Computed values

HSE06 predicts that ordered Mg0.5Cd0.25Zn0.25S (P3m1, No. 156) (P3m1 configuration, 30% heteroatomic pairs) has a formation energy from the elements of -1.2 eV atom⁻¹.
DD-PBE0 gives NaHCl2 (Pnnm, No. 58) (ε_[010] = +1.5%, uniaxial) a computed lowest direct bandgap of 8.796 eV.
HSE06 predicts that ZnMnLa2As2S2 (P-4m2, No. 115) has a computed E_gap of 0.8 eV.
PBEsol gives Al7NiRh2Cu4 (C2/m, No. 12) a lowest zone-center optical phonon frequency (negative if imaginary) of 88.18 1/cm.
HSE06 gives Mo2WMn6Si3 (C2/m) a density of states within about 0.4 eV of the Fermi energy of 0.150 states/eV per atom.
r2SCAN gives RhBa3C3N3 (P63/m, No. 176) (ε_[11-20] = -1.6%, uniaxial) a volume per atom of 21 Å³/atom.
Experimentally, unstrained Cr2Se3 (R-3) has an ordered moment of 2.6 μB (for Cr, 6.5 K, quoted from the magnetic structure study of Adachi et al.). PBEsol predicts that Cr2Se3 (P-31c, No. 163) (biaxially strained by +1% in the (0001) plane) has a density of states within about 0.4 eV of the Fermi energy of 0.354 states/eV per atom, a spin polarization around the Fermi energy of 75.82 %, a maximum atom-resolved spin moment of 2.983 Bohr magnetons, an energy difference ΔE with respect to the unstrained lattice of 1.354 meV per atom and an average in-plane stress (tensile positive) of 1.209 GPa.
r2SCAN gives Ag3Ni4Co (P4mm, No. 99) (biaxially strained by -1.5% in the (100) plane) a net magnetization of 0.5 μ_B/atom.
r2SCAN predicts that Ga3Al3N4As2 (P3m1) (on the lattice of Ga3Al3N4P2) has a density of states within about 0.4 eV of the Fermi energy of 0.103 states/eV per atom.
r2SCAN predicts that Be5Fe (F-43m) (no spin) has a volume per atom of 8 Å³/atom.
r2SCAN+D3(BJ) gives ZnSnSe2 (P3m1, No. 156) a volume per atom of 27 Å³/atom.
HSE06 gives Co2MgF6 (P-31m, No. 162) a net magnetization of 0.7 μ_B/atom.
PBEsol gives BiSc3O (Pm-3m, No. 221) (remark: doubtful: the cell is unstable against strain in DFT) a K_0 of 101 GPa.
PET-MAD-S 1.6 (machine-learned potential) predicts that CsNaCd2Sb2 (P-3m1) (+3% uniaxial strain along [1-100]) has a volume per atom of 33 Å³/atom.
HSE06 predicts that TaHf (Pm-3m, No. 221) (biaxially strained by -2.25% in the (001) plane) has a computed E_gap of 0.0 eV.
PBEsol gives Cr2Ru (Fd-3m) (at 4.5 GPa) a volume per atom of 12 Å³/atom.
PBEsol gives Al5InPSb5 (P3m1, No. 156) an elastic stiffness c44 of 24.60 GPa, a Voigt-Reuss-Hill Poisson ratio ν_VRH of 0.285, a Vickers hardness (empirical model) of 4.138 GPa, an isotropic aggregate V_P of 4.597 km s⁻¹, a polycrystalline transverse sound velocity of 2.522 km s⁻¹ and a Debye temperature derived from elastic moduli of 273.8 K.
PBEsol gives HfSeI2 (R3m, No. 160) (remark: doubtful: it relaxed to a cell whose proportions differ from the given one's by over 8%) a Debye temperature derived from elastic moduli of 127.0 K.
PBEsol predicts that Au4HfScSi2 (Amm2, No. 38) (remark: without LO-TO splitting) has a highest optical phonon frequency at Γ of 315 1/cm.
PBEsol predicts that Co4FeW3 (I4/mmm, No. 139) has a K_0 of 290 GPa.
WC gives InNi4La (Cmmm, No. 65) a density of states within about 0.2 eV of the Fermi energy of 0.663 states/eV per atom.
HSE06 predicts that FeTlO3 (R-3) has a computed E_gap of 0.0 eV.
r2SCAN+D3(BJ) gives AlPSe (P21/m) an electron effective mass of 0.34 m_e.
PBEsol gives ordered Mg0.5Zn0.5LaGe (Immm, No. 71) (same cell size and shape as MgZnLa2Sn2) a density of states within about 0.2 eV of the Fermi energy of 0.509 states/eV per atom, a Hill shear modulus of 29.97 GPa, an E_VRH of 70.10 GPa, a Voigt-Reuss-Hill Poisson ratio ν_VRH of 0.170, an isotropic aggregate V_P of 3.754 km s⁻¹ and a polycrystalline transverse sound velocity of 2.368 km s⁻¹.
PBEsol gives Ba3RuFe2S9 (P-3m1) a density of states within about 0.4 eV of the Fermi energy of 0.829 states/eV per atom, a spin polarization around the Fermi energy of -23.67 % and a maximum atom-resolved spin moment of 2.726 Bohr magnetons.
HSE06 gives Cd4HgSe2Te3 (R3m) a lattice parameter along the a axis of 4.526 Å, a c of 55.41 Å, a ρ of 6.037 g/cm3, an avg. NN distance r_NN of 2.736 Å, a smallest first-neighbour distance of cadmium of 2.664 Å and a largest Cd–ligand distance in the first coordination shell of 2.846 Å.
HSE06 gives ordered Cu2Al0.5In0.5S3 (Cm, No. 8) a volume per atom of 19 Å³/atom.
r2SCAN gives Nb15Ti (Pm-3m, No. 221) (biaxially strained by +0.8% in the (110) plane) a volume per atom of 18 Å³/atom.
HSE06 predicts that ordered In0.125Al0.875As0.875P0.125 (Cm, No. 8) (pressurized to 4 GPa) has a computed lowest direct bandgap of 2.029 eV.
PBEsol+DMFT predicts that Cr2TaTiC4 (R-3m, No. 166) has a computed E_gap of 0.0 eV.
r2SCAN0 predicts that ordered Ba1.5Ca0.5SnO4 (P-3m1, No. 164) has a computed E_gap of 5.7 eV.
PBEsol predicts that In4CoLa (Cmcm, No. 63) has a formation energy from the elements of -0.4 eV atom⁻¹.